Simulation summary

crystal & symmetry & system & functional & remark & result & measured \\
\hline
ordered Ge0.5Si0.5O2 & #216 & - & GW (G0W0@PBE) & - & computed band gap 7.84 eV & - \\
SiO2 & #15 & - & DFT (PBEsol) & - & lattice constant a 8.894 Å; lattice constant b 4.946 Å; lattice constant c 8.869 Å; density 2.209 g/cm³; mean distance to the nearest neighbour 1.615 Å; β of the conventional cell 112.2 ° & SiO2 (amorphous, fused quartz fiber): density 2.2 g/cm³ \\
ordered In0.75Ga0.25Sb0.25P0.75 & #160 & - & PET-OMAD-S (machine-learned potential) & without LO-TO splitting & top optical phonon 306 cm-1 & - \\
ordered ZnS0.75Te0.25 & #8 & P = 4 GPa & DFT (PBE) & - & longest distance from S to its first shell of neighbours 2.383 Å; change in volume -5.723 % & - \\
NiSi2 & #140 & +2.4% biaxial strain parallel to (001) & DFT (PBEsol) & - & density of states within about 0.2 eV of the Fermi level 0.342 states/eV per atom; energy relative to the unstrained cell 16.06 meV/atom; mean in-plane stress, positive in tension 8.426 GPa & - \\
VPt2NiSi2 & #26 & - & DFT (PBEsol) & - & computed band gap 0.00 eV & - \\
GaAl2N3 & #8 & ordering with Cm symmetry, 44% of pairs unlike & PET-OMAD-S (machine-learned potential) & - & energy of formation -1.20 eV/atom & - \\
WC-type NbN & P-6m2 & +2.4% shear strain between [1-100] and [11-20] & DFT (PBEsol) & - & density of states within about 0.2 eV of the Fermi level 0.119 states/eV per atom; energy relative to the unstrained cell 3.698 meV/atom; shear stress 4.588 GPa & - \\
LiBiSn2O6 & #123 & - & DFT (PBEsol) & doubtful: it includes the strain energy of another functional's geometry & energy of formation -1.46 eV/atom & - \\
LaFeO3 & #167 & spin-polarized, FM & DFT (PBEsol) & - & volume 11.2 Å³/atom & LaFeO3 (Pnma): volume 12.11 Å³/atom (diffraction) \\
CuPt-ordered In0.5Ga0.5As & #160 & - & CHGNet 0.3.0 (machine-learned potential) & - & lowest optical phonon at the zone centre (negative if imaginary) 33.26 cm⁻¹ & - \\
TlAlPAs & #25 & P = 1 GPa & DFT (PBE) & - & lattice constant a 4.120 Å; lattice constant b 4.160 Å; lattice constant c 5.894 Å; density 5.544 g/cm³; mean distance to the nearest neighbour 2.480 Å; mean distance from the Tl site to its 4 nearest neighbours 2.644 Å & - \\
AlVSe4 & - & sheet, +1.5% biaxial strain in its plane & DFT (PBEsol) & - & computed band gap 0.00 eV & - \\
Tc2N & #194 & - & LAK & doubtful: it includes the strain energy of another functional's geometry & energy of formation -0.22 eV/atom & - \\
PdNi3 & #65 & -3.6% biaxial strain parallel to (100) & revPBE & - & net moment 0.56 μB/atom & unstrained Ni0.75Pd0.25 (alloy, Fm-3m): saturation moment per atom 0.59 μB \\
Cd4SeTe3 & P3m1 & -2% biaxial strain in the (0001) plane & r2SCAN meta-GGA & - & volume 32.8 Å³/atom & - \\
MnFeNi & P3m1 & - & WC & - & density of states within about 0.2 eV of the Fermi level 1.282 states/eV per atom; mean Fermi velocity 2.787 10⁵ m/s & - \\
ordered InP0.25As0.75 & #42 & - & DFT-LDA & - & energy relative to the Pmm2 order -0.526 meV/atom & - \\
ZrHf3Si4 & Pmm2 & at 12 GPa & vdW-DF2 & - & density of states within about 0.2 eV of the Fermi level 0.387 states/eV per atom & - \\
ordered Rb0.5K0.5CdF3 & #123 & - & SevenNet-l3i5 (machine-learned potential) & - & shear modulus (Hill average) 22.67 GPa; Young's modulus (Hill average) 59.90 GPa; elastic constant C11 106.0 GPa; elastic constant C12 30.94 GPa; elastic constant C13 30.60 GPa; elastic constant C33 105.9 GPa & - \\
NaBiTi2O6 & #12 & +2% biaxial strain parallel to (100) & CHGNet 0.3.0 (machine-learned potential) & - & energy relative to the unstrained cell 4.256 meV/atom; mean in-plane stress, positive in tension 2.073 GPa & - \\
Sc5InN6 & #10 & +2% [010] uniaxial strain & DFT (PBE) & - & volume 11.9 Å³/atom & - \\
Cs2KInI6 & #225 & +2.4% biaxial strain parallel to (001) & DFT (PBEsol) & - & mean electron mass 0.33 m_e & - \\
Cd2As2O7 & #227 & fixed Cd2Sb2O7 cell & DFT (PBEsol) & - & density of states within about 0.4 eV of the Fermi level 0.164 states/eV per atom & - \\
ordered In0.5Al0.5BN2 & #187 & - & DFT-LDA & doubtful: it includes the strain energy of another functional's geometry & energy of formation 0.32 eV/atom & - \\
MoTiSe3Te & P21/m & -1% uniaxial strain along [100] & rev-vdW-DF2 & - & density of states within about 0.4 eV of the Fermi level 0.338 states/eV per atom; energy relative to the unstrained cell 0.850 meV/atom; uniaxial stress, positive in tension -1.226 GPa & - \\
Cd5Se2Te3 & R3m & - & r2SCAN meta-GGA & - & hole mass (harmonic mean over directions) 0.224 m_e & - \\
Co2ZrSi2 & #139 & -1.5% [110] uniaxial strain & DFT (PBEsol) & - & density of states within about 0.2 eV of the Fermi level 0.488 states/eV per atom; energy relative to the unstrained cell 3.052 meV/atom; uniaxial stress, positive in tension -5.193 GPa & - \\
GaAl2B2N5 & #160 & ordering with R3m symmetry, 12% of pairs unlike & SevenNet-l3i5 (machine-learned potential) & - & volume 9.0 Å³/atom & - \\
Ge3Sb4 & #176 & - & PET-MAD-S 1.6 (machine-learned potential) & - & energy of formation 0.31 eV/atom & - \\
CoPtNi & #156 & - & DFT (PBEsol) & - & energy of formation 0.01 eV/atom & - \\
Mo2S3Te & P3m1 & -4.5% biaxial strain in the (0001) plane & HSE06@PBE & - & computed smallest direct gap 1.504 eV & - \\